crystal, space group, case, functional, remark, result, lab value
ScAlCO, R-3m, "P substituting for C, 1 in 8", r2SCAN meta-GGA, doubtful, energy of substitution 0.35 eV, -
NiCoSi4 (nickel cobalt silicide), R-3m, -, DFT (PBE), -, lattice constant a 3.803 angstrom; lattice constant c 18.67 angstrom; calculated density 4.899 g cm⁻³; mean nearest-neighbour (NN) spacing 2.311 angstrom; smallest interatomic separation 2.295 angstrom, -
Fe-Co compound Fe5Co, Cmmm, "(010)-oriented surface, 12.0 Å thick film", DFT (PBEsol), -, surface energy per unit area 2.85 J m-2, -
2H-WSSe, -, "two-dimensional (2D) nanosheet, 1L nanosheet", r2SCAN+D3(BJ), -, mean nearest-neighbour (NN) spacing 2.450 angstrom; thickness excluding van der Waals radii 3.226 angstrom; lattice constant a 3.234 angstrom, -
2H-WTe2, P63/mmc, "sheet, 4 layers", HSE06@PBE, -, calculated band gap Eg 1.34 eV, "WTe2 (6-layer polytype, Pmn21): band gap 0.03 eV (film, doped, 2 layers, 10 K, ARPES)"
In2GaAl3N6 (indium gallium aluminum nitride), Cm, "Hg at the Al position (site 3 of 3), 11.1% Hg-doped", DFT (PBEsol), "doubtful: the moment doesn't fit the electron count, so bands are partly filled on this k-mesh", total spin moment per cell 0.646 μB; maximum local spin moment 0.110 μB, -
Mo (molybdenum), Im-3m, "(001)-oriented surface, 9.4 Å thick film", DFT (PBEsol), -, workfunction 3.98 eV, "work function 4.53 eV (bcc, single crystal, (001) face)"
Cu-Al compound CuAl3, P4/mmm, "(110)-oriented surface, 7.9 Å thick film", DFT (PBEsol), "doubtful: the k-mesh, or the interpolation on it, may be too coarse", DOS within ~0.2 eV of EF 0.422 states/eV per atom, -
In4GaAs5, R3m, "(11-20) surface, 4.2 Å film", SevenNet-l3i5 (machine-learned potential), -, surface energy per unit area 0.37 J m-2, -
CdBe3SSe3, R3m, "Sb at the S position, 1 of 4 replaced", MACE-MPA-0 (machine-learned potential), -, energy of substitution 2.80 eV, -
HfSnSSe3, P3m1, "neutral S-on-Hf antisite, 24-atom supercell, referenced to the pure elements", PBE+D3(BJ), -, E_form 5.24 eV, -
ordered BiCl1.5I1.5, -, two-dimensional (2D) nanosheet, LAK, doubtful, ionization potential (IP) 7.05 eV, -